Calculated properties

[PBE0@PBE] Ag3PS4 in Pmn21, (100) surface, 7.5 Å film: computed E_g = 3.91 eV [experimental value: bulk Ag3PS4 (Pmn21): optical gap = 2.43 eV (at room temperature, by diffuse reflectance)]
[DFT (LDA)] titanium(III) oxybromide in Pmmn, 2D slab, 1L: formation energy = -2.52 eV/atom
[DFT (r2SCAN)] TiRuO4 in P-42_1m, neutral oxygen vacancy defect (VO) (next to 1 Ru and 2 Ti), 24 atoms/cell: avg. 1NN radial relaxation around the defect (+ outward, − inward) = 0.243 Å, largest displacement magnitude among host-lattice atoms = 0.360 Å
[PET-OMat-S+D3(BJ) (machine-learned potential)] Sc3BiO6 in R3, neutral scandium vacancy defect (VSc) (site 2 of 3), 40 atoms per supercell, pure elements as reference: ΔE_f = 10.72 eV
[DFT (PBEsol)] CdZnAlGa3O8 in R3m: E_mix (ref. CdZnGa4O8 and CdZnAl4O8, both F-43m) = 3.822 meV atom⁻¹
[DFT (PBEsol)] tricobalt tetraselenide in C2/m, (001) surface, t_film = 10.6 Å: net magnetic moment μ = 0.00 μB/atom
[DFT (PBEsol)] Sr2MgB2S6 in C2/m, neutral sulfur vacancy defect (VS) (3-fold site), 33 atoms per supercell, pure elements as reference: ΔE_f = 3.46 eV
[DFT (PBE)] InCu3O2 in R-3m: unit-cell edge length a = 5.937 Å, lattice constant c = 9.818 Å
[DFT (PBE)] Zr3O in P6_322, neutral carbon interstitial (C_i), 24 atoms/cell: DOS within ~0.4 eV of E_F = 0.690 states/eV per atom
[DFT (r2SCAN)] Ta2WMoP4 in Cm, arsenic-on-phosphorus substitution (AsP) (next to 2 Mo and 4 Ta), As doping level: 8.33%: DOS within ~0.4 eV of E_F = 0.399 states/eV per atom
[r2SCAN+rVV10] anti-CdCl2-type yttrium hypocarbide, (11-20) surface, t_film = 5.3 Å: work function = 3.05 eV [experimental value: Y2C (R-3m): work function = 2.9 eV (polycrystal, photoelectron spectroscopy)]
[DFT (PBEsol)] ordered Hg0.5Zn0.5S in Cm, neutral zinc vacancy defect (VZn), +0.5% biaxial strain in the (10-10) plane of the ordered structure, 32-atom supercell, referenced to the pure elements: ΔE_f = 3.34 eV
[DFT (PBE)] InGa2Al2As2P3 in Cm: E_mix (ref. InGa2Al2As5 and InGa2Al2P5, both Cm) = 3.765 meV atom⁻¹, m_h* (harmonic average over directions) = 0.194 m₀
[r2SCAN+rVV10] BaCuRuAs2 in I-4m2, (100) surface, 6.2 Å film: work function = 3.25 eV
[DFT (PBEsol)] Ni3Sn2Sb2 in C2/m, (001) surface, t_film = 10.2 Å: work function = 4.46 eV
[rVV10] gallium monosulfide in R-3m, 2D slab, N = 3 layers: computed minimum vertical band gap = 1.413 eV [experimental value: GaS (3-layer polytype, R-3m): band gap = 2.55 eV (film, room-temperature photoluminescence)]